## AsP, neutral As antisite on the P site (site 3 of 3) in a sheet, 36-atom supercell
DFT-LDA results
EA: 4.09 eV

## InGaNAs (P3m1), (11-20) facet, film thickness 5.6 Å
revPBE+D3(BJ) results
EA: 4.42 eV

## MoGe2 (Pnma), (100) surface, 9.5 Å film
optB86b-vdW results
remark: doubtful: it includes the strain energy of another functional's geometry
specific surface energy: 2.05 J/m^2

## Ba₂Bi₂O₂Se₃ (C2/m), (010) facet, film thickness 6.2 Å
DFT (PBE) results
remark: doubtful: it includes the strain energy of another functional's geometry
specific surface energy: 0.76 J/m^2

## Zr₂CN (R-3m), Cl replacing N, 1 out of 7
DFT (PBEsol) results
substitutional energy: 2.86 eV

## InGaO₃ (R3c), P replacing In, 1 out of 8
DFT-LDA results
computed maximum gap around the Fermi energy: 1.166 eV
computed energy separation between the highest filled and lowest empty states: 0.712 eV
lab value: undoped InGaO3 (β-Ga2O3 type, C2/m): band gap = 3.3 eV (approximate)

## calcite-type CdCO₃
GW (G0W0 from PBE) results
computed energy band gap: 4.90 eV

## Cd2ZnS2Se (Imm2)
HSE06@PBE results
computed direct band gap: 2.081 eV

## Ti₃O₂ (R-3c), (10-11) facet, film thickness 8.4 Å
DFT (PBEsol) results
specific surface energy: 1.98 J/m^2

## M'-type YTaO₄, (010) facet, film thickness 5.4 Å
DFT (PBEsol) results
average nearest-neighbor distance ⟨d_NN⟩: 1.943 Å
film thickness (nucleus to nucleus): 4.522 Å
minimum nearest-neighbour distance: 1.838 Å

## Zr₃NbN₄ (I4/mmm), O replacing N (site 3 of 4), dopant: O, 6.25%
r2SCAN meta-GGA results
cell length a: 4.539 Å
lattice parameter c: 18.27 Å
average bond length at the dopant site (6 nearest neighbors): 2.383 Å
change in cell volume per atom: 0.237 %

## WMo2S3Se3 (Cm), sheet, 2 layers
PBE+D3(BJ) results
average nearest-neighbor distance ⟨d_NN⟩: 2.443 Å
out-of-plane distance between the outermost atoms: 9.694 Å
avg. interlayer spacing: 6.259 Å

## wurtzite BeTe
DFT (PBE) results
computed direct band gap: 2.737 eV
lab value: BeTe (F-43m): smallest direct gap = 4.1 eV (298 K)

## IrSi₂ (Fm-3m), (111) facet, film thickness 13.1 Å
vdW-DF-C09 results
E_vac − E_F: 5.00 eV

## FeSe (P4/nmm), sheet, 1 layer
DFT-LDA results
remark: doubtful
E_vac − E_F: 4.57 eV
lab value: FeSe (P4/nmm): work function = 5.05 eV (on the (001) face, by laser photoemission, on a cleaved crystal)

## GeSb₂Se₄ (R3m), two-dimensional structure, 1L
rev-vdW-DF2 results
remark: doubtful
E_vac − E_VBM: 5.03 eV

## Pt₃Ag₂ (C2/m), Cd replacing Ag, dopant: Cd, 8.33%
DFT (PBEsol) results
density of states within about 0.4 eV of the Fermi energy: 0.847 states/eV per atom

## As₂Te₃ (C2/m), neutral Te vacancy (site 1 of 3), 30-atom supercell
PBE+D3(BJ) results
average outward breathing displacement of the defect's nearest neighbours: 0.055 Å
maximum host-atom displacement: 0.108 Å

## CdO (F-43m), (110) surface, 9.1 Å film
HSE06 hybrid DFT results
computed energy band gap: 1.61 eV
lab value: bulk CdO (Fm-3m): band gap = 0.8 eV

## CuPt-ordered In₂AsSb, (11-20) facet, film thickness 6.6 Å
vdW-DF-C09 results
EA: 4.51 eV

## AlBN₂ (Pmn2₁)
DFT-LDA results
volume per atom: 7.8 Å³ per atom

## GaAl₂AsSb₂ (P3m1), (11-20) facet, film thickness 4.3 Å
HSE06@PBE results
EA: 3.41 eV

## In2GaAlP4 (Cm), neutral P vacancy (site 7 of 8), 32-atom cell
DFT-LDA results
remark: doubtful
total magnetization of the cell: 0.179 μB
highest spin magnetic moment among all atomic sites: 0.036 μB

## Cu₃VSeS₃ (R3m)
B3LYP results
computed energy band gap: 2.33 eV

## Cd₃SSeTe (Imm2)
HSE06 hybrid DFT results
computed direct band gap: 1.305 eV

## Mg₅CdSe₄S₂ (Cm)
r2SCAN meta-GGA results
reciprocal of the direction-averaged inverse hole effective mass: 0.634 m_0
energy of mixing ΔE_mix (reference states: Cd₃Se₂S and Mg₃Se₂S, both in space group Cmc21): 3.985 meV atom⁻¹

## NaZnAs (P4/nmm), neutral Na-on-As antisite, under +2.25% of biaxial strain in the (001) plane, 24-atom cell
DFT (PBEsol) results
remark: doubtful
total magnetization of the cell: 0.149 μB
highest spin magnetic moment among all atomic sites: 0.008 μB

## Bi3SbSe6, neutral Se vacancy (site 2 of 6) in a sheet, 20-atom cell
PBE+D3(BJ) results
remark: doubtful
EA: 4.59 eV

## Ga₂AlSb₃ (Imm2), (100) facet, film thickness 4.4 Å
DFT (PBE) results
specific surface energy: 0.39 J/m^2

## GeSiO₄ (P-42₁m), (100) facet, film thickness 4.3 Å
DFT (PBEsol) results
E_vac − E_VBM: 8.67 eV

## CoB (Pnma), (100) facet, film thickness 10.2 Å
rVV10 results
remark: doubtful: it includes the strain energy of another functional's geometry
specific surface energy: 3.23 J/m^2

## Na3Bi (Fm-3m)
r2SCAN+rVV10 results
computed energy band gap: 0.24 eV
lab value: Na3Bi (P63/mmc): band gap = 0.3 eV (film, 2 layers, 5 K, scanning tunnelling spectroscopy)